Simulation summary

At the r²SCAN level, InAl2N3 (Cc) shows a ρ of 4.91 g cm⁻³, an energy above the convex hull of competing phases of 50 meV per atom and a crystal binding energy relative to isolated atoms of 5.07 eV per atom.
At the r²SCAN level, the (114) surface of LiAl3 (I4/mmm) shows a work function of 3.93 eV.
According to r²SCAN, OI-HfO2 has an average volume per atom of 11.1 Å^3/atom. Measurements on it find a volume of 11.04 Å³/atom (diffraction).
According to GGA-PBEsol, the (010) Mo3Mg2Li2O8 surface (Cm) has a work function of 3.66 eV.
According to r²SCAN, GaKS2 (I-42d) has an average volume per atom of 25.2 Å^3/atom.
At the G0W0 with spin-orbit coupling level, BeZn3Hg4Se8 (P1) shows a computed band gap of 1.30 eV.
According to r²SCAN, CaBaLiRbH6 (F-43m) has an average volume per atom of 15.5 Å^3/atom.
According to the study of doping limits (r²SCAN, against HSE06's band edges), HgAg2GeS4 (Pc) has an n-type dopability limit below the conduction-band minimum (CBM) of 0.25 eV and a p-type pinning energy relative to the VBM of 0.36 eV.
At the HSE level, BeCu2SiTe4 (Pc) shows a computed minimum direct energy gap of 1.62 eV and a bandgap calculated with spin–orbit coupling (SOC) of 1.08 eV.
According to r²SCAN, a neutral vacant C site (Va_C) in V2TiC2 (R-3m) has a vacancy-induced Δμ_tot of 0.00 Bohr magnetons.
At the r²SCAN+rVV10 level, ordered Sn0.1Ge0.9 (I-4) shows a ρ of 5.42 g cm⁻³, an energy above the convex hull of competing phases of 17 meV per atom and a crystal binding energy relative to isolated atoms of 3.98 eV per atom.
According to r²SCAN+D4, Bi2Ta4P3 (P6_3/mmc) has an average volume per atom of 19.6 Å^3/atom.
According to GGA-PBEsol, the (0001) Pd2Rh4Ru surface (R-3m) has a surface energy of 1.61 J m-2.
According to DD-RSH-CAM with spin-orbit coupling, Be4CaBaN4 (P4/nbm) has a computed band gap of 3.39 eV.
According to HSE, La2O2Se (P-3m1) has a computed band gap of 3.38 eV.
At the r²SCAN level, cubic FeBaO3 (Pm-3m) shows a maximum atomic magnetic moment μ_max of 3.29 Bohr magnetons, a magnetisation μ0M of 0.76 T, an absolute value of the spin polarization at EF of 98 % and an energetic preference for ferromagnetism over the lowest-lying alternative ordering of 14 meV per magnetic atom. As measured, it has a saturation moment per atom of 0.7 μB (cubic perovskite, powder, in a saturating field, magnetisation).
According to r²SCAN, Zn2SiO4 phase II has a clamped-ion permittivity ε∞ computed with the r2SCAN functional of 3.22.
According to r²SCAN, a neutral vacant Pt site (Va_Pt) in In3Pt5 (R3m) (under platinum-rich conditions) has a defect formation enthalpy ΔHf of 0.84 eV.
According to r²SCAN, Pt5Rh (P-3m1) has an average volume per atom of 15.1 Å^3/atom.
According to r²SCAN, MoTa2C3 (Immm) has an E_f of -0.41 eV per atom.
At the GGA-PBEsol level, Ni12WGe3 (Im-3m) shows a shear modulus μ of 95 GPa and an E of 250 GPa.
At the r²SCAN level, Pt2Ti4B9 (P3m1) shows a magnetic moment of 0.00 μ_B/atom.
According to r²SCAN, BeB2ON2 (Cmc2_1) has a ρ of 3.30 g cm⁻³, an energy above the convex hull of competing phases of 197 meV per atom and a crystal binding energy relative to isolated atoms of 6.48 eV per atom.
According to r²SCAN+rVV10, Sc6K2Te9 (P-3m1) has a computed band gap of 0.00 eV.
At the r²SCAN level, a neutral vacant Cd site (Va_Cd) in ordered Mg0.5Cd0.5Te (Cmmm) shows a vacancy-induced Δμ_tot of 0.00 Bohr magnetons.
According to r²SCAN, the (111) Ru2YB2 surface (Fddd) has a work function of 3.42 eV.
At the r²SCAN level, Hf8Li15N16 (P3m1) shows a ρ of 7.40 g cm⁻³, an energy above the convex hull of competing phases of 35 meV per atom, a crystal binding energy relative to isolated atoms of 5.21 eV per atom and a density of states at the Fermi level of 0.20 per eV per atom.
At the r²SCAN level, Ni3Nb7O20 (P-1) (remark: the magnetic order is undecided) shows a maximum atomic magnetic moment μ_max of 1.62 Bohr magnetons, a magnetisation μ0M of 0.17 T, an absolute value of the spin polarization at EF of 69 % and an energetic preference for ferromagnetism over the lowest-lying alternative ordering of 3 meV per magnetic atom.
According to r²SCAN+rVV10, the (130) BiMg2O6P surface (Cmcm) (remark: about 0.5 eV more on a face of like energy) has an E_vac − E_CBM (semilocal DFT) of 2.52 eV and an IE (semilocal DFT) of 6.80 eV.
According to r²SCAN+rVV10, PdBi2 (Pa-3) has a shear modulus μ of 19 GPa and an E of 54 GPa.
At the r²SCAN level, Ta2Ru2LaBa3O12 (Pn-3m) shows a ρ of 8.21 g cm⁻³, an energy above the convex hull of competing phases of 63 meV per atom, a crystal binding energy relative to isolated atoms of 6.43 eV per atom and a density of states at the Fermi level of 0.29 per eV per atom.
At the r²SCAN+rVV10 level, K4Hg2PoSe (I41/amd) shows an E_f of -0.88 eV per atom.